Ga5PAsSb3 (R3m), +1.6% biaxial strain in the (10-10) plane
functional: PET-OMAD-S (machine-learned potential)
V/N: 26 Å3/atom

tetragonal ZrV₂N₃ (P4/nmm)
functional: r2SCAN
V/N: 10 Å3/atom

HgO (P63mc)
functional: r2SCAN
remark: doubtful
V/N: 17 Å3/atom
expt.: HgO (Imm2): volume 16.13 Å³/atom (diffraction)

tetragonal B₂PAs (P-4m2), P = 8 GPa
functional: HSE06
V/N: 12 Å3/atom

SrGeBr (R-3m)
functional: PBEsol
remark: doubtful: it relaxed to a cell whose proportions differ from the given one's by over 8%
V/N: 33 Å3/atom

monoclinic CoPt₂Ni (C2/m)
functional: EAM (force field)
V/N: 13 Å3/atom

monoclinic KAlTe₂ (C2/c)
functional: LDA
remark: doubtful: it relaxed to a cell whose proportions differ from the given one's by over 8%
V/N: 33 Å3/atom

monoclinic CaSF (C2/m)
functional: PBEsol
remark: doubtful: it relaxed to a cell whose proportions differ from the given one's by over 8%
V/N: 17 Å3/atom

WC-type zirconium monosulfide (P-6m2), (10-10)-plane biaxial strain: +2%
functional: GFN1-xTB (tight binding)
V/N: 20 Å3/atom
expt.: unstrained ZrS (P4/nmm): volume 19.88 Å³/atom (diffraction)

CoIr3Sb4Te4 (R3)
functional: SCAN+rVV10
V/N: 21 Å3/atom

triclinic Cu₂TlAlS₃Se (P1)
functional: r2SCAN
V/N: 21 Å3/atom

cubic RaSnO₃ (Pm-3m)
functional: OFR2
V/N: 15 Å3/atom